{"formula": "Mg3Y3Au2Cu intermetallic", "sg": "P31m, no. 157", "xc": "HSEsol", "near-Fermi-level density of states (DOS, window half-width ≈ 0.4 eV) [states/eV per atom]": 0.656}
{"formula": "W6Nb5MoPt4 intermetallic", "sg": "I-42m, no. 121", "xc": "PET-OMAD-S (machine-learned potential)", "remark": "doubtful: it relaxed to a cell whose proportions differ from the given one's by over 8%", "K_0 [GPa]": 252}
{"formula": "Rh2Cu5NiPd4 intermetallic", "sg": "I4mm, no. 107", "xc": "PET-OMat-S (machine-learned potential)", "volume [Å3/atom]": 13.4}
{"formula": "calcium vanadium germanide (CaVGe3)", "sg": "P6_3/mmc, no. 194", "case": "(10-10) facet, t_film = 15.9 Å", "xc": "LDA", "remark": "doubtful: it includes the strain energy of another functional's geometry", "surface energy γ [J/m²]": 1.16}
{"formula": "monoclinic Ba2BiO6Sb(010)", "case": "t_film = 9.0 Å", "xc": "HISS", "remark": "doubtful: it includes the strain energy of another functional's geometry", "surface energy γ [J/m²]": 0.98}
{"formula": "AsCu3S4", "sg": "Pmn2_1, no. 31", "case": "iron substitutional on copper (site 1 of 2), sublattice concentration 1/12", "xc": "PET-OMat-S (machine-learned potential)", "substitution energy E_sub [eV]": 0.19}
{"formula": "Cd3S3TeZn", "sg": "R3m, no. 160", "xc": "PBEsol", "remark": "doubtful", "total (electronic + ionic) dielectric constant": 11.0}
{"formula": "ScNbPt2Sn2", "sg": "Pmn21", "xc": "r2SCAN", "effective mass of electrons [m₀]": 0.63}
{"formula": "Co3Pt5 intermetallic", "sg": "Cmmm, no. 65", "xc": "OFR2", "near-Fermi-level density of states (DOS, window half-width ≈ 0.4 eV) [states/eV per atom]": 1.030, "DOS spin polarization near E_F [%]": -40.21, "maximum site-projected spin moment [μ_B]": 2.034}
{"formula": "gold bismuth arsenide (AuBiAs)", "sg": "P2_13, no. 198", "case": "(001) facet, t_film = 13.1 Å", "xc": "r2SCAN", "surface energy γ [J/m²]": 0.43}
{"formula": "cesium sodium lead fluoride (CsNaPbF6)", "sg": "P312, no. 149", "xc": "SevenNet-0 (machine-learned potential)", "formation energy per atom [eV per atom]": -2.39}
{"formula": "RuPdGa2 intermetallic", "sg": "P4/mmm, no. 123", "case": "(110) facet, t_film = 8.6 Å", "xc": "HSE06", "remark": "doubtful: it includes the strain energy of another functional's geometry", "surface energy γ [J/m²]": 1.51}
{"formula": "LaHfCo10 intermetallic", "sg": "Pmmm, no. 47", "case": "neutral cobalt vacancy defect (site 2 of 5), 24 atoms/cell", "xc": "r2SCAN", "near-Fermi-level density of states (DOS, window half-width ≈ 0.4 eV) [states/eV per atom]": 0.893, "DOS spin polarization near E_F [%]": -60.24, "net spin magnetisation per cell [μ_B]": 28.41, "maximum site-projected spin moment [μ_B]": 1.814}
{"formula": "AsGaIn7Sb7", "sg": "P1, no. 1", "xc": "HSE06", "calculated energy gap between occupied and unoccupied states [eV]": 0.043}
{"formula": "CuCNS", "sg": "P63mc", "case": "Ga substituting for Cu, 1 in 8", "xc": "DSH", "calculated largest gap near E_F [eV]": 4.179, "calculated energy gap between occupied and unoccupied states [eV]": 4.179, "lab value": "undoped CuCNS (P63mc): band gap 3.6 eV"}
{"formula": "sodium iridium sulfide (NaIrS2)", "sg": "P-3m1, no. 164", "case": "(10-10) facet, t_film = 12.6 Å", "xc": "HSEsol", "calculated energy band gap [eV]": 1.25}
{"formula": "calcium aluminum nickel oxide (Ca4Al5NiO13)", "sg": "P-42c, no. 112", "case": "middle one of the dopant pairs", "xc": "HSE06", "remark": "doubtful: the cell, or its vacuum, may be too small for this result", "pairwise interaction energy ΔE_int (positive = repulsive) [eV]": 0.011}
{"formula": "magnesium manganese silicide (MgMnSi)", "sg": "P4/nmm, no. 129", "xc": "MACE-MPA-0 (machine-learned potential)", "single-crystal elastic constant C44 [GPa]": 50.29, "ν (Hill average)": 0.268, "polycrystalline longitudinal elastic wave velocity v_l [km s⁻¹]": 6.135, "speed of sound (shear waves, polycrystal) [km s⁻¹]": 3.455, "Debye temperature Θ_D from the average sound velocity [K]": 457.0}
{"formula": "LaHf2Ir2", "sg": "I4/mmm", "case": "(100) surface, 4.5 Å film", "xc": "LDA", "near-Fermi-level density of states (DOS, window half-width ≈ 0.2 eV) [states/eV per atom]": 1.086}
{"formula": "copper cadmium tin telluride (Cu2CdSnTe4)", "sg": "I-42m, no. 121", "case": "iron substitutional on copper, sublattice concentration 1/8", "xc": "BEEF-vdW", "net spin magnetisation per cell [μ_B]": 3.088, "maximum site-projected spin moment [μ_B]": 2.853}
{"formula": "niobium palladium silicide (NbPdSi)", "sg": "P-62m, no. 189", "xc": "PBEsol", "remark": "without LO-TO splitting", "highest Γ-point phonon frequency [cm-1]": 377}
{"formula": "Ge5S2Se2Te", "sg": "R3m", "case": "(11-20) surface, 7.8 Å film", "xc": "PBEsol", "calculated E_g (direct) [eV]": 0.873}
{"formula": "YSc2Ti3Pt3 intermetallic", "sg": "Amm2, no. 38", "xc": "SevenNet-l3i5 (machine-learned potential)", "formation energy per atom [eV per atom]": -0.87}
{"formula": "Co3CuAl4 intermetallic", "sg": "P4/mmm, no. 123", "case": "neutral aluminum vacancy defect (13-fold site), 32 atoms/cell", "xc": "LDA", "near-Fermi-level density of states (DOS, window half-width ≈ 0.4 eV) [states/eV per atom]": 0.450}